Calculated properties

Compound	Symmetry	Case	Theory	Remark	Result	experiment
Zr3CN2	P-3m1, No. 164	-	DFT (PBEsol)	-	lattice constant a 3.251 Å; lattice constant c 7.945 Å; density 7.165 g/cm³; mean distance to the nearest neighbour 2.283 Å; shortest distance between two atoms 2.273 Å	-
Ag8OF3	P-3m1	-	SevenNet-l3i5 (machine-learned potential)	-	elastic constant C44 19.89 GPa; highest zone-centre vibration of the computed cell 279.5 cm⁻¹; energy of mixing from Ag2F and Ag2O in the P-3m1 structure -9.192 meV/atom; Poisson's ratio (Hill average) 0.397; longitudinal speed of sound in a polycrystal 3.616 km/s; transverse speed of sound in a polycrystal 1.497 km/s	-
Ti	Fm-3m, No. 225	-	vdW-DF-cx	-	theoretical band gap 0.00 eV	Ti (P63/mmc): band gap = 0 eV (a metal, no gap)
BaZn2P2	I4/mmm, No. 139	phosphorus-site arsenic, 1 of 10 replaced	DFT (PBEsol)	-	substitution energy 0.11 eV	-
MgZnO2	P4/mmm, No. 123	(110) surface plane, 4.2 Å slab	MACE-MPA-0+D3(BJ) (machine-learned potential)	-	surface energy 1.08 J/m²	-
LiPt2S3	R-3m, No. 166	platinum-site cobalt (4-fold site), doped with 12.5% cobalt	DFT (PBEsol)	-	theoretical widest gap near the Fermi level 0.326 eV; theoretical gap between filled and empty levels 0.000 eV	-
Ga2TeSe	P63mc, No. 186	sheet, 3 layers thick	r2SCAN+D3(BJ)	-	theoretical smallest direct gap 1.048 eV	GaTe0.5Se0.5 (alloy, monoclinic, C2/m): band gap = 1.8 eV (nanostructure, photoluminescence)
Ge4P2BrCl	-	phosphorus-site carbon (site 1 of 2) in a sheet, doped with 12.5% carbon	DFT (PBE)	doubtful	net spin moment of the cell 0.299 μB; largest spin moment on one atom 0.035 μB	-